Calculated properties

compound, symmetry, system, experimental value, functional, remark, result
Ga₂TiZn, "P4/mmm, #123", -, -, MS-B86bl, -, electronic DOS in a window of about ±0.2 eV centered on the Fermi energy 0.274 states/eV per atom; ⟨vF⟩ 7.158 10⁵ m/s
Ba₂IrNiO₆, "Fm3̄m, #225", -, -, r2SCAN+rVV10, -, volume 12.8 Å3/atom
Au₂CdSe₃SiTe, "Cm, #8", -, -, HSE, -, avg. NN distance at the Au site (4 neighbors) 2.689 Å
InAlSe3, R3c, -, -, GGA-PBEsol, -, bulk modulus B 71 GPa
Cd₂Ga₃LiSc₆, "Immm, #71", -, -, GGA-PBEsol, -, bulk modulus B 76 GPa
AlIn₃N₃Sb, "Cm, #8", -, -, r²SCAN, -, volume 17.7 Å3/atom
orthorhombic Cu₂GeSe₃, -, -, "density 5.57 g/cm³, a = 5.589, c = 5.485 Å (298 K, on the paper's own axes)", GGA-PBEsol, -, density ρ 5.696 g/cc; nearest-neighbor distance averaged over all atoms 2.374 Å; unit cell dimension a 3.977 Å; lattice constant b 11.67 Å; lattice constant c 5.487 Å; avg. NN distance at the Se site (4 neighbors) 2.399 Å
Nb₂O₈Pb₃, "R3̄m, #166", -, -, vdW-DF2, -, volume 17.5 Å3/atom
NY₃, "R3̄c, #167", -, -, vdW-DF-cx, -, electronic DOS in a window of about ±0.2 eV centered on the Fermi energy 1.143 states/eV per atom
Ir₇W, "Fm3̄m, #225", -, -, BEEF-vdW, -, electronic DOS in a window of about ±0.2 eV centered on the Fermi energy 0.758 states/eV per atom; Hill-averaged shear modulus GH 214.0 GPa; polycrystalline Young's modulus (Hill) 528.1 GPa; single-crystal elastic constant C11 558.0 GPa; single-crystal elastic constant C12 217.2 GPa; single-crystal elastic constant C44 249.2 GPa
As₄Ga₅Sb, "R3m, #160", at 3 gigapascals, -, r²SCAN, -, unit cell dimension a 4.019 Å; lattice constant c 49.28 Å; density ρ 5.564 g/cc; nearest-neighbor distance averaged over all atoms 2.437 Å; distance from gallium to the closest atom in its first coordination shell 2.412 Å; longest Ga bond length in the first coordination shell 2.605 Å
CuPd₂V, "P4/mmm, #123", -, -, MS1, -, volume 13.4 Å3/atom
GeO₂SiSr₆, "Imm2, #44", at 2 gigapascals, -, HISS, -, calculated bandgap energy 0.66 eV
BrI₂La, "Cmcm, #63", ε_biax = -1.5% in the (010) plane, -, HSE06+D3, -, longest I bond length in the first coordination shell 3.373 Å; perpendicular strain ε⊥ along the (010) normal 0.859 %
CaPtZnAl2, I4mm, -, -, GGA-PBEsol, -, bulk modulus B 82 GPa
GaS₃Sb₃Se₃, "R3, #146", -, -, SevenNet-l3i5 (machine-learned potential), doubtful: it relaxed to a cell whose proportions differ from the given one's by over 8%, single-crystal elastic constant C44 2.57 GPa; isotropic Poisson ratio (VRH) 0.394; longitudinal sound speed in the polycrystalline material 2.289 km/s; S-wave velocity of the polycrystalline material 0.957 km/s; elastic-constant Debye temperature TD 104.6 K
Ti2NAs, R3m, -, -, HSE, -, volume 12.6 Å3/atom
CaWO4, I41/a, at 12 GPa, "CaWO4 (I41/a) at ambient pressure: volume 13.04 Å³/atom (298 K, diffraction)", r2SCANh, -, volume 11.7 Å3/atom
Ga3AlPAs3, Pmm2, +1.5% biaxial strain in the (001) plane, -, GGA-PBEsol, -, strain energy Es 3.550 meV per atom; mean biaxial stress (tension positive) 1.689 GPa
chalcopyrite CuGaS₂, "I4̄2d, #122", -, volume 18.72 Å³/atom (diffraction), r²SCAN, -, volume 18.6 Å3/atom
NiPt₂Zn, "Cmmm, #65", -, -, PET-OMat-S (machine-learned potential), -, Hill-averaged shear modulus GH 70.31 GPa; polycrystalline Young's modulus (Hill) 188.0 GPa; isotropic Poisson ratio (VRH) 0.337; longitudinal sound speed in the polycrystalline material 4.315 km/s; S-wave velocity of the polycrystalline material 2.140 km/s; elastic-constant Debye temperature TD 297.4 K
LiIrTe2, R-3m, -, -, r2SCAN+D3(BJ), -, average electron effective mass 0.47 m0
rutile-type O₂Ru, -, uniaxial [100] strain of +1.5%, -, PBEsol+DMFT, -, maximum long-time d-shell magnetic moment in the paramagnetic phase 0.688 μB; largest instantaneous d-electron local moment 1.673 μB; quasiparticle mass renormalisation 1.710
wurtzite GeSi, "P6₃mc, #186", at 3 gigapascals, -, DFT-LDA, -, volume 20.2 Å3/atom
YInOSe2, Aem2, on the lattice of LaInOSe2, -, HSE, -, calculated bandgap energy 1.80 eV
Ba₃InN₃, "P6₃/m, #176", -, -, PET-OMat-S+D3(BJ) (machine-learned potential), -, bulk modulus B 53 GPa
TaTiW₂, "Fm3̄m, #225", -, -, GGA-PBEsol, -, bulk modulus B 233 GPa
FeGa₂Se₄, "I4̄2m, #121", -, -, r²SCAN, -, bulk modulus B 44 GPa
BiCa₂Na₂Sb, "P4mm, #99", -, -, r²SCAN, -, enthalpy of formation -0.79 eV atom⁻¹
BrFr₆ISe₂, "P6̄m2, #187", ε_biax = -2% in the (0001) plane, -, r²SCAN, -, unit cell dimension a 8.524 Å; lattice constant c 9.222 Å; density ρ 4.873 g/cc; nearest-neighbor distance averaged over all atoms 3.595 Å; distance from bromine to the closest atom in its first coordination shell 4.262 Å; longest Br bond length in the first coordination shell 4.262 Å
TiTaRuAl5, P4/mmm, -, -, PBEsol+DMFT, -, maximum long-time d-shell magnetic moment in the paramagnetic phase 0.197 μB; largest instantaneous d-electron local moment 1.617 μB; quasiparticle mass renormalisation 1.116
hexagonal GeMn₃, "P6₃/mmc, #194", ε_biax = -2.4% in the (112̄0) plane, "unstrained GeMn3 (hexagonal DO19, P63/mmc): a = 5.36, c = 4.32 Å", r²SCAN, -, unit cell dimension a 5.367 Å; lattice constant c 4.279 Å; density ρ 7.265 g/cc; nearest-neighbor distance averaged over all atoms 2.635 Å; distance from germanium to the closest atom in its first coordination shell 2.632 Å; longest Ge bond length in the first coordination shell 2.753 Å